## cubic Cs3SO4Br in P-43m
DFT (PBEsol) results
remark: without LO-TO splitting
maximum zone-center phonon frequency (no LO-TO splitting): 1021 cm⁻¹

## tetragonal zircon BiVO4 in I41/amd, +2.25% biaxial strain in the (001) plane, other dimensions held
HISS results
calculated band gap E_g: 4.67 eV

## tetragonal RhNi2Ag3 in P4/mmm
r2SCAN meta-GGA results
calculated band gap E_g: 0.00 eV

## monoclinic NaScSTe in Cc
DFT (PBEsol) results
remark: doubtful: it relaxed to a cell whose proportions differ from the given one's by over 8%
total (electronic + ionic) dielectric constant: 13.8

## CsCl-type CsI in Pm-3m
r2SCAN meta-GGA results
cell volume per atom: 49.1 Å³ per atom
lab value: volume = 47.62 Å³/atom (diffraction)

## TiRuPdGa in I-4m2, on the lattice of ZrRuPdGa
r2SCAN meta-GGA results
ρ × λ parallel to the c axis: 6.013 10⁻¹⁶ Ω m²

## trigonal MgCd3Zn2Se6 in P3m1
r2SCAN meta-GGA results
calculated band gap E_g: 1.36 eV

## orthorhombic Ga4AlAs2P3 in Imm2
HSE06 hybrid DFT results
calculated minimum direct band gap: 2.283 eV
hole effective mass m_h* harmonically averaged over directions: 0.215 m0